[MACE-MPA-0 (machine-learned potential)] Mn3ZnMgLiO8 (R3m): bulk modulus = 144 GPa
[RPBE] Ti2ZrPb3O9 (Cm), Cl_O defect (site 3 of 6), 1 out of 18 (remark: doubtful: it includes the strain energy of another functional's geometry): substitution energy = 2.80 eV
[GFN1-xTB (tight binding)] Al3Ga2P2As3 (Cm): shear modulus (Hill average) = 33.14 GPa, Young's modulus (Hill average) = 85.08 GPa
[HSE] Ge4S7Se (R3m), neutral V_Ge defect (next to 6 S), 24 atoms/cell: calculated gap between filled and empty levels = 0.000 eV
[GGA-PBEsol] In3N2As(100) (Imm2), 3.7 Å thick film: ionization potential = 5.26 eV
[HSE06@PBE] Al4P3As(010) (Cm), 7.9 Å thick film: calculated band gap = 2.09 eV
[r²SCAN] Hf3Ge2 (P4/mbm): density of states within about 0.2 eV of the Fermi level = 0.609 states/eV per atom
[GGA-PBE] tetragonal lanthanum orthoniobate: calculated smallest direct gap = 4.221 eV [measured: LaNbO4 (monoclinic fergusonite, C2/c): band gap = 4.35 eV (powder, UV-vis diffuse reflectance)]
[GGA-PBE] Al6Co2RhRu3 (P2/m): density of states within about 0.4 eV of the Fermi level = 0.498 states/eV per atom
[GGA-PBEsol] SrBa2F6 (P-3m1): lattice constant a = 4.257 Å, lattice constant c = 10.41 Å, density = 4.841 g/cm³, mean distance to the nearest neighbour = 2.560 Å, mean distance from Ba to its 8 nearest neighbours = 2.638 Å
[GGA-PBE] Zn2MgCdSe4 (P-42m): calculated band gap = 1.23 eV
[SevenNet-0 (machine-learned potential)] ferroelectric lithium metatantalate(11-20) (R3c), 5.2 Å thick film: surface energy = 0.94 J/m²
[SCAN] Ga3AlAs4 (Pm-3m): energy of formation = -0.04 eV per atom
[mBJ] MgZn2O3 (Imm2), Mn substituting for Zn, 1 in 10: calculated gap between filled and empty levels = 1.911 eV
[r²SCAN] Al2NiCo(100) (P2_1), 9.1 Å thick film: density of states within about 0.2 eV of the Fermi level = 0.547 states/eV per atom
[LDA] Sn3SiGe4 (P-43m), neutral Cu_i defect, 32-atom supercell, elemental reference states (remark: doubtful: it includes the strain energy of another functional's geometry): defect formation energy = 1.29 eV